Simulation summary

1. Sn2Pt2S7Se (space group P3m1): DFT (PBEsol) calculated maximum gap around the Fermi energy 0.394 eV, calculated energy gap between occupied and unoccupied states 0.394 eV
2. Cd4Zn4Se3Te5 (space group Pm): r2SCAN meta-GGA unit-cell edge length a 7.587 Å, unit-cell parameter b 4.358 Å, lattice constant c 14.41 Å, cell angle beta (conventional cell) 99.77 deg
3. BaAlSi (space group P-6m2): DFT (PBE) V/N 27.9 Å3/atom
4. ferrite (Fe), (110) face, slab thickness = 16.0 Å: MACE-MPA-0 (machine-learned potential) surface energy γ 2.33 J/m² [experimental value: Fe (Im-3m): mean surface energy 1.95 J/m²]
5. 2H-ZnSe(11-20) surface, slab thickness = 6.0 Å: WC calculated energy band gap 2.39 eV [experimental value: bulk ZnSe (wurtzite, P63mc): band gap 2.8 eV]
6. CsCdBr3 (space group P6_3/mmc), substitutional Sb on the Cd site, site fraction 1/6: SCAN M_tot per cell 1 Bohr magnetons, maximum local spin moment 0.334 Bohr magnetons
7. beta-tin-type InSb (space group I-4m2): DFT (PBE) V/N 28.3 Å3/atom [experimental value: InSb (F-43m): volume 33.85 Å³/atom (diffraction)]
8. Cd4HgS5 (space group I-4m2): DFT (PBE) V/N 26.3 Å3/atom